1. InAlSbAs (Pmm2): WC average volume per atom 28.3 Å3/atom
2. NbReS4 (P-6m2), at 6 GPa: r2SCAN+rVV10 average volume per atom 17.0 Å3/atom
3. CsFeS2 (Immm): SevenNet-0 (machine-learned potential) average volume per atom 29.5 Å3/atom [experimental value: volume 28.79 Å³/atom (diffraction)]
4. Sr2TiZrSe6 (P4/mmm): MACE-MPA-0 (machine-learned potential) average volume per atom 27.3 Å3/atom
5. MgCdSSe (Pmm2): LDA average volume per atom 24.4 Å3/atom
6. Ba2LaTaO6 (R-3): GGA-PBEsol average volume per atom 15.9 Å3/atom
7. SrCaSi (Pnma), -1% biaxial strain in the (001) plane: r²SCAN average volume per atom 30.0 Å3/atom [experimental value: unstrained SrCaSi (Pnma): volume 30.63 Å³/atom (diffraction)]
8. In2GaAlO6 (Cm), [100] axis strained uniaxially by +2.4%: GGA-PBE average volume per atom 12.2 Å3/atom